DFT results

Al$_{3}$Zr$_{5}$HfN$_{3}$ [#8] by r2SCAN → ρ$_{calc}$ 6.433 g/cm3, mean NN distance 2.427 Å, lattice parameter a 5.577 Å, lattice constant b 9.658 Å, unit-cell parameter c 7.495 Å, interaxial angle β in the conventional cell 104.4 deg
SnMgF$_{6}$ [#225] by r2SCAN → ρ$_{calc}$ 3.492 g/cm3, mean NN distance 1.965 Å, lattice parameter a 7.878 Å, ⟨d$_{NN}$⟩ (Sn site, 6-fold coordination) 1.964 Å
InCdSbS [#8] by r2SCAN → ρ$_{calc}$ 5.193 g/cm3, mean NN distance 2.628 Å, mean bond length at the In site for 4-fold coordination 2.705 Å
B2 AlRh, uniaxial [110] strain of -2% by r2SCAN → ρ$_{calc}$ 8.236 g/cm3, mean NN distance 2.552 Å, smallest first-neighbour distance of rhodium 2.552 Å, maximum distance from Rh to its first-shell neighbors 2.592 Å, mean lateral strain ε$_{lat}$ 0.598 % [experiment: unstrained AlRh (Pm-3m): density 8.1 g/cm³ (X-ray)]
In$_{2}$Ni [#123] by r2SCAN → ρ$_{calc}$ 8.192 g/cm3, mean NN distance 2.669 Å, lattice parameter a 4.437 Å, unit-cell parameter c 2.969 Å, ⟨d$_{NN}$⟩ (Ni site, 10-fold coordination) 2.729 Å
Nb3Ta2Mo4 [P-3m1] by r2SCAN → ρ$_{calc}$ 11.26 g/cm3, mean NN distance 2.743 Å, lattice parameter a 4.555 Å, unit-cell parameter c 8.407 Å, ⟨d$_{NN}$⟩ (Ta site, 14-fold coordination) 2.977 Å
Ca2CN2I2 [C2/m] by r2SCAN → ρ$_{calc}$ 3.354 g/cm3, mean NN distance 2.132 Å, lattice parameter a 9.286 Å, lattice constant b 4.130 Å, unit-cell parameter c 9.704 Å, interaxial angle β in the conventional cell 95.67 deg
CdNi$_{6}$Ta [#123] by r2SCAN → ρ$_{calc}$ 10.98 g/cm3, mean NN distance 2.549 Å, lattice parameter a 3.662 Å, unit-cell parameter c 7.280 Å, ⟨d$_{NN}$⟩ (Cd site, 12-fold coordination) 2.616 Å
Pd$_{3}$PtW$_{2}$ [#25] by PBEsol → ρ$_{calc}$ 16.62 g/cm3, mean NN distance 2.705 Å, lattice parameter a 2.749 Å, lattice constant b 3.918 Å, unit-cell parameter c 8.183 Å, ⟨d$_{NN}$⟩ (W site, 12-fold coordination) 2.746 Å
Al$_{2}$Te$_{3}$ [#109] by r2SCAN → ρ$_{calc}$ 4.038 g/cm3, mean NN distance 2.607 Å, lattice parameter a 7.757 Å, unit-cell parameter c 11.94 Å, ⟨d$_{NN}$⟩ (Al site, 4-fold coordination) 2.645 Å [experiment: Al2Te3 (defect wurtzite): density 4.5 g/cm³]
MoNb$_{3}$ [#71] by r2SCAN → ρ$_{calc}$ 8.972 g/cm3, mean NN distance 2.787 Å, lattice parameter a 3.250 Å, lattice constant b 4.553 Å, unit-cell parameter c 9.374 Å, mean first-shell distance at the Nb site 2.963 Å
Mo$_{2}$S$_{3}$Te [#156] by r²SCAN+rVV10 → ρ$_{calc}$ 5.864 g/cm3, mean NN distance 2.471 Å, lattice parameter a 3.285 Å, unit-cell parameter c 12.60 Å, mean first-shell distance at the Mo site 2.415 Å
Sr$_{3}$As$_{2}$ [#164] by PBEsol → ρ$_{calc}$ 4.343 g/cm3, mean NN distance 3.130 Å, lattice parameter a 5.206 Å, unit-cell parameter c 6.722 Å, ⟨d$_{NN}$⟩ (As site, 8-fold coordination) 3.245 Å
RbF2 [I4/mmm] by r2SCAN → ρ$_{calc}$ 3.655 g/cm3, mean NN distance 2.218 Å, lattice parameter a 3.893 Å, unit-cell parameter c 7.401 Å
PdMoZrHf [#99] by r2SCAN → ρ$_{calc}$ 10.71 g/cm3, mean NN distance 2.853 Å, lattice parameter a 3.336 Å, unit-cell parameter c 6.572 Å, ⟨d$_{NN}$⟩ (Pd site, 8-fold coordination) 2.910 Å
Sc$_{3}$Cu$_{3}$SeS$_{5}$ [#157] by PBEsol → ρ$_{calc}$ 3.793 g/cm3, mean NN distance 2.343 Å, lattice parameter a 6.892 Å, unit-cell parameter c 6.011 Å, ⟨d$_{NN}$⟩ (Sc site, 4-fold coordination) 2.458 Å
Al$_{6}$NbMo [#12] by r2SCAN → ρ$_{calc}$ 4.741 g/cm3, mean NN distance 2.685 Å, lattice parameter a 9.227 Å, lattice constant b 3.888 Å, unit-cell parameter c 7.493 Å, interaxial angle β in the conventional cell 114.0 deg
ReMnNb$_{10}$ [#139] by r2SCAN → ρ$_{calc}$ 9.478 g/cm3, mean NN distance 2.785 Å, lattice parameter a 4.553 Å, unit-cell parameter c 19.78 Å, mean bond length at the Mn site for 8-fold coordination 2.746 Å, mean bond length at the Re site for 8-fold coordination 2.746 Å
Al$_{2}$Ga$_{2}$In$_{3}$Sb$_{7}$ [#160] by r2SCAN → ρ$_{calc}$ 5.201 g/cm3, mean NN distance 2.700 Å, lattice parameter a 4.474 Å, unit-cell parameter c 76.80 Å, ⟨d$_{NN}$⟩ (Sb site, 4-fold coordination) 2.742 Å
Sn$_{3}$PO$_{4}$F$_{3}$ [#146] by PBEsol → ρ$_{calc}$ 4.473 g/cm3, mean NN distance 1.847 Å, unit-cell parameter c 4.623 Å, ⟨d$_{NN}$⟩ (Sn site, 3-fold coordination) 2.171 Å [experiment: a = 11.854, c = 4.627 Å (single crystal, 295 K, single-crystal X-ray diffraction)]
ZrHf$_{2}$Se$_{5}$S [#8] by r2SCAN → ρ$_{calc}$ 6.390 g/cm3, mean NN distance 2.620 Å, lattice parameter a 19.49 Å, lattice constant b 3.794 Å, unit-cell parameter c 6.153 Å, interaxial angle β in the conventional cell 91.59 deg
CuYOS [#166] by r2SCAN → ρ$_{calc}$ 5.412 g/cm3, mean NN distance 2.310 Å, lattice parameter a 3.797 Å, unit-cell parameter c 29.57 Å, ⟨d$_{NN}$⟩ (Cu site, 7-fold coordination) 2.495 Å
CuPd$_{3}$ [#139] by r2SCAN → ρ$_{calc}$ 11.23 g/cm3, mean NN distance 2.695 Å, lattice parameter a 3.811 Å, unit-cell parameter c 7.795 Å, ⟨d$_{NN}$⟩ (Pd site, 12-fold coordination) 2.715 Å
CuAg$_{2}$KO$_{2}$ [#139] by r2SCAN → ρ$_{calc}$ 5.861 g/cm3, mean NN distance 2.137 Å, lattice parameter a 4.737 Å, unit-cell parameter c 8.850 Å, ⟨d$_{NN}$⟩ (Ag site, 4-fold coordination) 2.405 Å
Bi2Se2ICl [Cm] by r²SCAN+D3(BJ) → ρ$_{calc}$ 6.186 g/cm3, mean NN distance 2.919 Å, lattice parameter a 27.53 Å, lattice constant b 4.161 Å, unit-cell parameter c 7.154 Å, interaxial angle β in the conventional cell 104.6 deg
CuKS [#187] by r2SCAN → ρ$_{calc}$ 3.464 g/cm3, mean NN distance 2.623 Å, lattice parameter a 3.956 Å, unit-cell parameter c 4.765 Å, ⟨d$_{NN}$⟩ (K site, 12-fold coordination) 3.300 Å
Ta$_{2}$TiZrSi$_{2}$ [#107] by r2SCAN → ρ$_{calc}$ 8.868 g/cm3, mean NN distance 2.702 Å, mean bond length at the Zr site for 5-fold coordination 2.744 Å, mean bond length at the Ti site for 5-fold coordination 2.745 Å
PbMg4Se5 [Imm2] by r2SCAN → ρ$_{calc}$ 4.075 g/cm3, mean NN distance 2.606 Å, lattice parameter a 4.253 Å, lattice constant b 22.18 Å, unit-cell parameter c 6.041 Å, ⟨d$_{NN}$⟩ (Mg site, 4-fold coordination) 2.583 Å
Ni$_{9}$PtMn$_{2}$ [#164] by r2SCAN → ρ$_{calc}$ 10.05 g/cm3, mean NN distance 2.513 Å, lattice parameter a 5.061 Å, unit-cell parameter c 6.206 Å, mean bond length at the Mn site for 12-fold coordination 2.529 Å, mean bond length at the Pt site for 12-fold coordination 2.537 Å
Zn6Se5O [P31m] by r2SCAN → ρ$_{calc}$ 5.423 g/cm3, mean NN distance 2.250 Å, lattice parameter a 6.699 Å, unit-cell parameter c 6.327 Å, mean bond length at the O site for 4-fold coordination 2.020 Å, mean bond length at the Se site for 4-fold coordination 2.454 Å
Cu$_{2}$AsTe [#187] by r2SCAN → ρ$_{calc}$ 7.555 g/cm3, mean NN distance 2.545 Å, lattice parameter a 4.004 Å, unit-cell parameter c 5.219 Å, ⟨d$_{NN}$⟩ (Cu site, 8-fold coordination) 2.644 Å
Al$_{2}$Ga$_{2}$PSb$_{2}$As [#5] by r2SCAN → ρ$_{calc}$ 4.492 g/cm3, mean NN distance 2.466 Å, lattice parameter a 8.297 Å, lattice constant b 11.66 Å, unit-cell parameter c 5.865 Å, interaxial angle β in the conventional cell 135.0 deg